Computed values

HSE06@PBE gives CaCl2 in #225 a calculated smallest direct gap of 6.412 eV. Measurements on CaCl2 (Pnnm) find a band gap of 10.5 eV (single crystal, XPS and quantum yield).

HSE06 predicts that wurtzite GaSb in #186 (pressurized to 2 GPa) has a calculated smallest direct gap of 0.841 eV. Experiment gives GaSb (P63mc) a band gap of 0.84 eV (nanostructure, monochromated valence EELS onset).

PBE predicts that La2Rh3Ni2C4 in #69 has a net moment of 0.00 μB per atom.

r2SCAN gives Ag2BiSn in #187 a density of states within about 0.2 eV of the Fermi level of 0.383 states/eV per atom and a mean Fermi velocity of 10.64 10⁵ m/s.

SevenNet-l3i5 (machine-learned potential) gives Pd3Ni3Mn2N2 in #99 a volume of 12.5 Å³ per atom.

PET-OMat-S (machine-learned potential) gives NiB in P63/mmc (+1% biaxial strain in the (0001) plane) a lowest optical phonon at the zone centre (negative if imaginary) of 193.8 cm⁻¹.

PBEsol predicts that spinel MgAl2S4 (-0.5% biaxial strain parallel to (001)) has a volume of 18.7 Å³ per atom. As measured, unstrained MgAl2S4 (Pnma) has a volume of 19.10 Å³/atom (diffraction).

LDA predicts that θ-TaN (pressurized to 6 GPa) has a volume of 10.2 Å³ per atom. As measured, TaN (P-6m2) at ambient pressure has a volume of 10.78 Å³/atom (diffraction).

LDA predicts that SbAs in #160 (+1.5% [11-20]/[0001] shear strain) has a lowest optical phonon at the zone centre (negative if imaginary) of 119.7 cm⁻¹.

HSE06 gives Mn2ZrWO8 in #38 a net moment of 0.67 μB per atom.

PET-MAD-S 1.6+D3(BJ) (machine-learned potential) predicts that Cd3S2Se in #156 ((0001) biaxial strain, ε_∥ = -3%, ε_⊥ = 0) (remark: without LO-TO splitting) has a top optical phonon of 321 cm⁻¹.

LDA predicts that WMoO6 in Pm (remark: doubtful) has a mean electron mass of 0.67 electron masses.

PBEsol gives Nb3Ti2N5 in #139 a density of states within about 0.2 eV of the Fermi level of 0.431 states/eV per atom.

Tersoff (force field) gives GeSi3 in #115 (-1% biaxial strain parallel to (100)) a lowest optical phonon at the zone centre (negative if imaginary) of 207.2 cm⁻¹.

PBEsol gives an atomically thin sheet of TiMoTe4 (uniaxially strained by -2% along a shortest lattice vector) a transverse strain in the plane of 0.222 %.

PBEsol gives Ag4FCl3 in P4/mmm (+0.5% biaxial strain in the (110) plane) a volume of 18.9 Å³ per atom.

rigid-ion Morse (force field) predicts that CaZn2O3 in #156 (remark: without LO-TO splitting) has a top optical phonon of 705 cm⁻¹.

MACE-MPA-0 (machine-learned potential) predicts that HfZrVN3 in #44 has a lowest optical phonon at the zone centre (negative if imaginary) of 107.3 cm⁻¹.

PBEsol predicts that LaMn4Al8 in #139 (-0.75% biaxial strain parallel to (001)) has a density of states within about 0.4 eV of the Fermi level of 0.714 states/eV per atom, a spin polarisation near the Fermi level of -15.72 %, a largest spin moment on one atom of 2.130 μB, an energy relative to the unstrained cell of 1.575 meV/atom and a mean in-plane stress, positive in tension of -2.044 GPa.

PBE predicts that L10 NiFe in P4/mmm (+2% biaxial strain in the (110) plane) has a net moment of 1.57 μB per atom. In the lab, unstrained Fe0.5Ni0.5 (alloy, Fm-3m) shows a saturation moment per atom of 1.69 μB (experimental value quoted from Swartzendruber et al.).

PBEsol gives LaYSe3 in P3m1 a hole mass (harmonic mean over directions) of 0.302 m_e, a shear modulus (Hill average) of 14.39 GPa, a Young's modulus (Hill average) of 39.77 GPa, an elastic constant C11 of 82.99 GPa and an elastic constant C12 of 57.87 GPa.

PBE gives TiFe in Pm-3m (+1.2% biaxial strain in the (001) plane) a calculated band gap of 0.00 eV. Measurements on unstrained TiFe (CsCl type, Pm-3m) find a band gap of 0 eV (a metal, no gap).

GFN1-xTB (tight binding) gives In5PAs4 in #119 (+3% biaxial strain parallel to (001)) a volume of 28.2 Å³ per atom.

rev-vdW-DF2 gives CuMnSb in I-4m2 (-1% biaxial strain in the (100) plane) a largest spin moment on one atom of 3.850 μB. In experiments on unstrained CuMnSb (F-43m), the ordered moment is 3.4 μB (for Mn, 10 K, time-of-flight neutron powder diffraction refinement).